Simulation summary

Within r2SCAN, Co2CuSn4 (space group C2/m) is found to have a density of states within about 0.2 eV of the Fermi energy of 0.664 states/eV per atom.
Y2Fe2CGe2 (space group C2/m) was studied in r2SCAN+rVV10, where its density of states within about 0.2 eV of the Fermi energy equals 0.491 states/eV per atom.
La4PdAg3 (space group Pmm2) was studied in vdW-DF2, where its density of states within about 0.2 eV of the Fermi energy equals 1.055 states/eV per atom.
Within r2SCAN, Sc2TiInO6 (space group R3) (at a pressure of 2 GPa) is found to have a density of states within about 0.2 eV of the Fermi energy of 0.350 states/eV per atom, a DOS spin polarization near EF of 100 % and a maximum spin magnetic moment on a single atom of 0.782 μB.
Within LDA+SOC, NiCoAl2 (space group P4/mmm) is found to have a density of states within about 0.2 eV of the Fermi energy of 0.673 states/eV per atom, a maximum spin magnetic moment on a single atom of 0.139 μB and a maximum absolute site-resolved orbital moment m_orb of 0.006 μB.
Within r2SCAN, Ca2TiRh3 (space group R-3m) is found to have a density of states within about 0.2 eV of the Fermi energy of 0.732 states/eV per atom.
Ti2VSi3 (space group Amm2) ((010) plane strained biaxially by -0.5%) was studied in PBEsol, where its density of states within about 0.2 eV of the Fermi energy equals 0.662 states/eV per atom, its total energy per atom referenced to zero strain equals 0.494 meV atom⁻¹ and its mean biaxial stress (tension positive) equals -1.119 GPa.
Within PBEsol, CrTiF6 (space group R-3) is found to have a density of states within about 0.2 eV of the Fermi energy of 0.393 states/eV per atom, a DOS spin polarization near EF of 99.91 % and a maximum spin magnetic moment on a single atom of 3.192 μB.
Within MGGAC, Hf3Zr3GaBi2 (space group P-62m) ((11-20) plane strained biaxially by +1.5%) is found to have a density of states within about 0.2 eV of the Fermi energy of 0.320 states/eV per atom.
Zr2S3 (space group C2/m) was studied in rSCAN, where its density of states within about 0.2 eV of the Fermi energy equals 0.467 states/eV per atom.
Within r2SCAN, SbPS (space group P4/nmm) is found to have a density of states within about 0.2 eV of the Fermi energy of 0.237 states/eV per atom.
Cd2Hg3S2Te3 (space group Imm2) (at a pressure of 3 GPa) was studied in r2SCAN, where its density of states within about 0.2 eV of the Fermi energy equals 0.331 states/eV per atom.
Co5Cu2 (space group Immm) was studied in HSE06, where its density of states within about 0.2 eV of the Fermi energy equals 0.263 states/eV per atom, its DOS spin polarization near EF equals -27.66 % and its maximum spin magnetic moment on a single atom equals 2.108 μB.
In the lab, Fe2AlB2 (Cmmm) shows an ordered moment of 1.22 μB (for Fe, 5 K, SQUID saturation magnetization per Fe atom). Within PBEsol, Fe2AlB2 MAB phase is found to have a density of states within about 0.2 eV of the Fermi energy of 0.509 states/eV per atom, a DOS spin polarization near EF of -11.35 % and a maximum spin magnetic moment on a single atom of 1.208 μB.
Within r2SCAN, MnFe4 (space group C2/m) ((001) plane strained biaxially by +3.6%) is found to have a density of states within about 0.2 eV of the Fermi energy of 0.792 states/eV per atom, a DOS spin polarization near EF of -46.35 % and a maximum spin magnetic moment on a single atom of 3.304 μB.
Within LDA (VWN), HfPdNiAl (space group P-3m1) is found to have a density of states within about 0.2 eV of the Fermi energy of 0.556 states/eV per atom.